DFT results

At the MS-PBEl level, Na3AgAu2C6 (C2/m) shows an average electron effective mass of 0.31 m0. At the LDA level, MgHgZnTe<sub>3</sub> (Cm, monoclinic) shows an average electron effective mass of 0.06 m0. According to r2SCAN, Zn<sub>2</sub>Ga<sub>2</sub>N<sub>2</sub>SO (Pm, monoclinic) has an average electron effective mass of 0.16 m0. According to HSE06, CsNa<sub>2</sub>H<sub>2</sub>F (Immm, orthorhombic) has an average electron effective mass of 0.54 m0. At the r2SCAN level, Ba<sub>4</sub>SiGe<sub>7</sub> (R3, rhombohedral) shows an average electron effective mass of 0.42 m0. At the rVV10 level, a 2D sheet of PbAt<sub>2</sub> (P6<sub>3</sub>mc, hexagonal) (2L) shows an average electron effective mass of 0.18 m0. At the LAK level, Li<sub>8</sub>O<sub>2</sub>Br<sub>3</sub>Cl (Amm2, orthorhombic) shows an average electron effective mass of 0.53 m0. According to TASK, GaAl<sub>4</sub>PSb<sub>4</sub> (Imm2, orthorhombic) has an average electron effective mass of 0.24 m0. According to MS-B86bl, Ga2Al3N5 (Imm2) has an average electron effective mass of 0.25 m0. According to MN15-L, SnGeS<sub>2</sub>Se<sub>2</sub> (P222, orthorhombic) has an average electron effective mass of 0.62 m0. According to r²SCAN+D3(BJ), In<sub>8</sub>Te<sub>2</sub>Se<sub>3</sub>S<sub>3</sub> (Cm, monoclinic) has an average electron effective mass of 0.14 m0. At the rVV10 level, TeBiCl (Cmc2<sub>1</sub>, orthorhombic) shows an average electron effective mass of 0.20 m0. In the lab, TeBiCl (P63mc) shows an electron mass of 0.2 m_e (doped, in the basal plane, Shubnikov-de Haas oscillations). At the r²SCAN+SOC level, CsK2Cl3 (Immm) shows an average electron effective mass of 0.45 m0. At the r²SCAN+rVV10 level, a 2D sheet of MoTe<sub>2</sub> (P-6m2, hexagonal) (1 ML) shows an average electron effective mass of 0.52 m0. At the mTASK level, TeSeO<sub>4</sub> (Pmc2<sub>1</sub>, orthorhombic) shows an average electron effective mass of 0.90 m0. At the r2SCAN level, Ca<sub>6</sub>HfSe<sub>8</sub> (Fm-3m, cubic) shows an average electron effective mass of 0.57 m0. At the HSE06 level, Rb<sub>3</sub>Na<sub>2</sub>AuSb<sub>2</sub> (R-3m, rhombohedral) shows an average electron effective mass of 0.18 m0. At the PBEsol level, Cs2InBiI6 (R3) shows an average electron effective mass of 0.12 m0. According to rVV10, a 2D sheet of ZrBrCl (P2<sub>1</sub>/m, monoclinic) (2L) (remark: doubtful) has an average electron effective mass of 0.51 m0. According to LDA, a sheet of SnSe (P21/m) (2 layers) (remark: doubtful: the cells may differ in a second way, such as a distortion that only some of them made, so their differences needn't come from the stated change) has an average electron effective mass of 0.11 m0. At the rev-vdW-DF2 level, a 2D sheet of Sn<sub>3</sub>S<sub>4</sub>Se<sub>2</sub> (C2/m, monoclinic) (1 ML) (remark: doubtful) shows an average electron effective mass of 0.36 m0. According to PBEsol, InGa2Al3SbP5 (R3) has an average electron effective mass of 0.13 m0. At the PBEsol level, HgZn4Te5 (Imm2) shows an average electron effective mass of 0.06 m0. At the r2SCAN level, Mg<sub>8</sub>Si<sub>3</sub>Ge (Pm-3m, cubic) shows an average electron effective mass of 0.23 m0. At the LDA level, HfS2Cl2 (C2/m) (remark: doubtful) shows an average electron effective mass of 1.22 m0. According to rVV10, a 2D sheet of CaMgP<sub>2</sub>Se<sub>6</sub> (R3, rhombohedral) (2L) has an average electron effective mass of 0.49 m0. According to optB88-vdW, Ag<sub>2</sub>HfCl<sub>6</sub> (P-31m, trigonal) (remark: doubtful) has an average electron effective mass of 0.68 m0. According to GLLB-SC, a 2D sheet of InSiTe<sub>3</sub> has an average electron effective mass of 0.35 m0. At the r2SCAN level, Cd2Hg4S5Te (P3) (remark: doubtful: the gap is so narrow that the bands may be inverted) shows an average electron effective mass of 0.04 m0. According to HSE06, CaMoO<sub>4</sub> (P4/nbm, tetragonal) has an average electron effective mass of 1.49 m0. At the PBEsol level, BaGa<sub>2</sub>Se<sub>4</sub> (Cccm, orthorhombic) shows an average electron effective mass of 0.35 m0. According to r2SCAN, Ba<sub>2</sub>GeO<sub>2</sub>S<sub>2</sub> (P2<sub>1</sub>/m, monoclinic) has an average electron effective mass of 0.61 m0.